{"compound": "orthorhombic HfWSiPd", "space_group": "Pmmm", "system": "at 2.5 GPa", "method": "DFT-PBE", "volume [Å³/atom]": 15.9}
{"compound": "Mn2SSe", "space_group": "R-3m", "system": "+2.4% biaxial strain in the (11-20) plane", "method": "MACE-MPA-0 (machine-learned potential)", "remark": "not the ground state", "volume [Å³/atom]": 19.1}
{"compound": "rhombohedral PbSnSSe", "space_group": "R3m", "method": "DFT-r2SCAN", "volume [Å³/atom]": 26.8}
{"compound": "cubic Fe13Ge3", "space_group": "Pm-3m", "method": "DFT-PBEsol", "volume [Å³/atom]": 11.2}
{"compound": "rhombohedral ordered CdSe0.5Te0.5", "space_group": "R3m", "system": "-3% biaxial strain in the (0001) plane", "method": "vdW-DF2", "volume [Å³/atom]": 35.0}
{"compound": "rhombohedral InGa2AlO6", "space_group": "R3", "system": "-4.5% uniaxial strain along [1-100]", "method": "DFT-PBE", "volume [Å³/atom]": 10.3}
{"compound": "rhombohedral CoNiO2", "space_group": "R-3m", "system": "+2.4% biaxial strain in the (11-20) plane", "method": "rigid-ion Morse (force field)", "volume [Å³/atom]": 9.7}
{"compound": "rock-salt InSe", "space_group": "Fm-3m", "method": "DFT (LDA)", "volume [Å³/atom]": 23.9}
{"compound": "wurtzite ZnSe", "expt.": "volume = 22.39 Å³/atom (diffraction)", "method": "r2SCAN+D3(BJ)", "volume [Å³/atom]": 22.4}
{"compound": "wadsleyite (Mg2SiO4)", "space_group": "Imma", "system": "-0.5% uniaxial strain along [001]", "expt.": "unstrained Mg2SiO4 (Imma): volume = 9.62 Å³/atom (diffraction)", "method": "PET-OMAD-S (machine-learned potential)", "volume [Å³/atom]": 9.7}
{"compound": "orthorhombic CoSi", "space_group": "Pnma", "method": "PET-OMat-S (machine-learned potential)", "volume [Å³/atom]": 11.7}
{"compound": "β-Li3PO4", "expt.": "volume = 9.72 Å³/atom (diffraction)", "method": "BLYP", "volume [Å³/atom]": 10.3}
{"compound": "cubic AgCu2Sn", "space_group": "Fm-3m", "system": "+1.5% biaxial strain in the (111) plane", "method": "PET-MAD-S 1.6 (machine-learned potential)", "volume [Å³/atom]": 16.0}
{"compound": "tetragonal PtS", "expt.": "volume = 18.36 Å³/atom (diffraction)", "method": "DFT-PBEsol", "volume [Å³/atom]": 18.4}
{"compound": "orthorhombic InCuSn2", "space_group": "Pmma", "method": "DFT-PBE", "volume [Å³/atom]": 25.3}
{"compound": "trigonal SnSi2Ge3", "space_group": "P3m1", "system": "-0.5% uniaxial strain along [0001]", "method": "DFT (LDA)", "volume [Å³/atom]": 22.9}
{"compound": "orthorhombic Li3PS4", "space_group": "Pmn21", "method": "DFT-r2SCAN", "volume [Å³/atom]": 19.7}
{"compound": "rhombohedral CsPbCl3", "space_group": "R3m", "expt.": "CsPbCl3 (Pm-3m): volume = 35.22 Å³/atom (diffraction)", "method": "DFT-PBEsol", "volume [Å³/atom]": 35.4}
{"compound": "rhombohedral ordered Sn0.25Si0.25Ge0.5", "space_group": "R3m", "method": "PET-OMAD-S (machine-learned potential)", "volume [Å³/atom]": 24.7}
{"compound": "orthorhombic SrPbSn2O6", "space_group": "Pmm2", "method": "PBE+D3(BJ)", "volume [Å³/atom]": 14.0}
{"compound": "monoclinic In3PAs2", "space_group": "C2", "system": "C2 order with 56% unlike pairs", "method": "GFN1-xTB (tight binding)", "volume [Å³/atom]": 27.5}
{"compound": "tetragonal SnSi4C3Ge2", "space_group": "I-4m2", "method": "SCAN", "volume [Å³/atom]": 15.2}
{"compound": "monoclinic NaLi3Ni4O8", "space_group": "C2/m", "method": "PBE+U", "volume [Å³/atom]": 9.0}
{"compound": "hcp Ag", "expt.": "volume = 17.81 Å³/atom (diffraction)", "method": "PET-OMAD-S (machine-learned potential)", "volume [Å³/atom]": 16.6}
{"compound": "monoclinic TaVSe5", "space_group": "Pm", "method": "DFT-PBE", "volume [Å³/atom]": 33.1}
{"compound": "NiCuAl3", "space_group": "P3m1", "system": "at 10 GPa", "method": "PET-OMat-S (machine-learned potential)", "volume [Å³/atom]": 13.3}
{"compound": "orthorhombic Gd3GaO6", "space_group": "Cmc21", "expt.": "volume = 13.90 Å³/atom (293 K, diffraction)", "method": "PBE+U", "volume [Å³/atom]": 14.3}
{"compound": "orthorhombic Pt3Zn3AlSn", "space_group": "Amm2", "system": "at 6 GPa", "method": "MACE-MPA-0 (machine-learned potential)", "volume [Å³/atom]": 15.1}
{"compound": "WCu", "space_group": "R-3m", "method": "DFT (LDA)", "volume [Å³/atom]": 13.6}
{"compound": "orthorhombic ScTaB2", "space_group": "Pmn21", "system": "+0.75% uniaxial strain along [010]", "method": "DFT-PBEsol", "volume [Å³/atom]": 11.9}
{"compound": "trigonal Mg3ZrSn2O9", "space_group": "P-3m1", "method": "DFT-PBE", "volume [Å³/atom]": 13.8}
{"compound": "TiSSe", "space_group": "P21/m", "method": "DFT (LDA)", "volume [Å³/atom]": 18.8}